Task: estimate the r2SCAN+rVV10 result for a substitutional sulfur impurity at the oxygen site (SO) in Sr₃NiPbO₆ (R3̄c) (on 1 of 24 sublattice sites).
Answer: total spin moment m_s of the cell 8 μB and largest on-site spin moment 1.629 μB

Task: estimate the r2SCAN result for RbCuMnTeS (C2221) (remark: not the ground state).
Answer: largest on-site spin moment 4.291 μB and E_mix (ref. RbCuMnTe₂ and RbCuMnS₂, both I4̄m2) 21.25 meV per atom

Q: What does HSE06 give for the (110) surface plane of ScAuAg (I4mm) (9.9 Å thick layer)?
A: The N(E) within ~0.2 eV of E_F is 0.478 states/eV per atom.

Task: estimate the vdW-DF result for the (010) surface plane of Ga₂AlNAs₂ (Cm) (7.5 Å thick layer) (remark: doubtful: it includes the strain energy of another functional's geometry).
Answer: surface formation energy 0.6 J m⁻²

Task: estimate the mBEEF result for the (112̄0) surface plane of Ga₂Al₂NP₃ (R3m) (9.2 Å thick layer).
Answer: electron affinity 4.0 eV

Task: estimate the r2SCAN result for the (112̄0) surface plane of Y₂TeS (R3m) (4.0 Å thick layer).
Answer: surface formation energy 0.9 J m⁻²

Task: estimate the PET-OMat-S (machine-learned potential) result for Pd₂P (Fm3̄m).
Answer: V/N 16 Å^3/atom

Task: estimate the PET-OMAD-S (machine-learned potential) result for BaAu₃Si (R3m) (remark: doubtful: the cell is unstable against strain in DFT).
Answer: C11 110.3 GPa, C12 104.8 GPa, C13 54.19 GPa, C33 90.60 GPa and C44 2.49 GPa

Q: What does PBEsol give for a neutral interstitial nitrogen atom (Nᵢ) in Y₃SeS₂ (P3̄m1) (vs. pure elements, 24 atoms/cell)?
A: The defect formation energy is -0.4 eV.

Q: What does HSE06 give for a substitutional bismuth impurity at the tellurium site (BiTe) in Pb₄S₂SeTe (Pmm2) (on 1 of 4 sublattice sites)?
A: The calculated occupied-unoccupied gap is 0.000 eV.

Q: What does r2SCAN give for a neutral Li-on-Ir antisite in LiNbIrAl (F-43m) (32-atom cell, from the pure elements)?
A: The defect formation energy is 5.4 eV.

Q: What does r2SCAN give for a substitutional bismuth impurity at the germanium site (BiGe) in chalcopyrite zinc germanium diarsenide (on 1 of 8 sublattice sites)?
A: The substitution energy E_sub is 1.4 eV.

Q: What does r2SCAN give for a neutral rhodium-on-iridium antisite (RhIr) in Nb₂IrRh (P4/mmm) (vs. pure elements, 32 atoms/cell)?
A: The defect formation energy is 0.3 eV.

Q: What does PBEsol give for Au₅Ag₆Sn (Immm)?
A: The enthalpy of formation is -0.1 eV per atom.

Task: estimate the TASK result for a two-dimensional structure of FePb₂C₆N₆ (P3̄) (2 monolayers).
Answer: ionization potential (IP) 4.4 eV

Task: estimate the SevenNet-0 (machine-learned potential) result for Pb₃SSeTe (C2/m).
Answer: B_0 41 GPa

Q: What does HSE12 give for a (110) thin film of Ru₂Co₂NiSi₁₀ (around 9 Å in thickness, indices relative to the ordered structure's axes, outermost Co exchanged for W)?
A: The work function is 4.2 eV.

Q: What does HSE12s give for the (110) surface of CsPbI3 (Cmcm) (9.0 Å film)?
A: The ionization potential (IP) is 6.1 eV.
Measurements on CsPbI3 (orthorhombic perovskite, Pnma) find an ionisation energy of 6.25 eV (film, UPS with fitted band onset).

Q: What does r2SCAN give for the (110) surface plane of TaPdZn₂ (P4/mmm) (4.1 Å thick layer) (remark: doubtful: the k-mesh, or the interpolation on it, may be too coarse)?
A: The work function is 4.3 eV.

Task: estimate the rVV10 result for a sheet of V2CrS6 (C2/m) (1 layer).
Answer: magnetic moment 0.2 Bohr magnetons per atom

Task: estimate the PBEsol result for the (112̄0) surface plane of LaPdAuIn (R3m) (7.1 Å thick layer).
Answer: work function 3.3 eV

Task: estimate the r2SCAN result for a neutral B interstitial in Zr2PbO2 (I4/mmm) (25-atom cell).
Answer: N(E) within ~0.4 eV of E_F 0.289 states/eV per atom

Task: estimate the PBEsol result for AuInBi (P3m1).
Answer: wavenumber of the lowest-lying optical phonon at the Brillouin zone centre (negative if imaginary) 27.78 cm^-1

Task: estimate the SevenNet-0 (machine-learned potential) result for AlGa₃S₆ (Cm).
Answer: transverse sound velocity v_t of the polycrystalline aggregate 2.285 km s⁻¹ and Θ_D (elastic) 257.5 K